First-principles data

[HSE06 hybrid DFT] Zn5SSe4 [R3m]: atomic volume = 22.5 Å^3/atom
[HSE06 hybrid DFT] HfZrGe2As2 [P4mm]: atomic volume = 18.5 Å^3/atom
[DFT (PBEsol)] Sr2PdAl3 [P-6m2]: atomic volume = 25.6 Å^3/atom
[r2SCAN+rVV10] TaW2B6 [R-3m]: atomic volume = 8.9 Å^3/atom
[PET-OMat-S (machine-learned potential)] MgCuAgSiSe4 [I-4]: atomic volume = 24.1 Å^3/atom
[r2SCAN meta-GGA] Zn2InN [P63/mmc]: atomic volume = 15.3 Å^3/atom
[vdW-DF-C09] calcium orthovanadate [C2/m]: atomic volume = 12.6 Å^3/atom
[r2SCAN meta-GGA] In2SnS [I-42d]: atomic volume = 31.1 Å^3/atom
[DFT-LDA] 4H-ZnS [P63mc], +1% uniaxial strain along [0001]: atomic volume = 18.5 Å^3/atom [experiment: unstrained ZnS (4-layer polytype, P63mc): volume = 19.81 Å³/atom (diffraction)]
[r2SCAN meta-GGA] Zn3AgAl2 [Pm] (remark: doubtful: it relaxed to a cell whose proportions differ from the given one's by over 8%): atomic volume = 15.7 Å^3/atom
[rVV10] PbZnSSe [P63mc]: atomic volume = 26.4 Å^3/atom
[r2SCAN+D3(BJ)] In2Ga2S3Se [P3m1], external pressure of 4.5 GPa: atomic volume = 22.3 Å^3/atom
[r2SCAN+rVV10] Fe5NiGa2 [I4/mmm], -1% biaxial strain parallel to (100): atomic volume = 11.7 Å^3/atom
[r2SCAN meta-GGA] Zr3Ir2RhAl3 [P-62m]: atomic volume = 17.3 Å^3/atom
[DFT-LDA] Ag4Hg [Immm]: atomic volume = 16.9 Å^3/atom
[SevenNet-0 (machine-learned potential)] SrPbSn2O6 [R3], +0.8% uniaxial deformation along [0001]: atomic volume = 15.7 Å^3/atom
[GFN1-xTB (tight binding)] Ge2Si2C [R3m], +2.4% biaxial strain parallel to (0001): atomic volume = 18.7 Å^3/atom
[OFR2] Ta2V3Nb [R-3m]: atomic volume = 15.6 Å^3/atom
[r2SCAN meta-GGA] Hf3VSi2 [Cmmm]: atomic volume = 17.2 Å^3/atom
[GFN1-xTB (tight binding)] Ga4Al2BP7 [R3m]: atomic volume = 20.7 Å^3/atom
[PBEsol+D3(BJ)] MgZnSe2 [P-4m2]: atomic volume = 23.5 Å^3/atom
[SevenNet-l3i5 (machine-learned potential)] bismuth oxysulfide [C2/c]: atomic volume = 19.2 Å^3/atom
[HSE12s] TiCuGaAl [Pmmm]: atomic volume = 14.5 Å^3/atom
[r2SCAN meta-GGA] HfPtHg [P21/m]: atomic volume = 18.7 Å^3/atom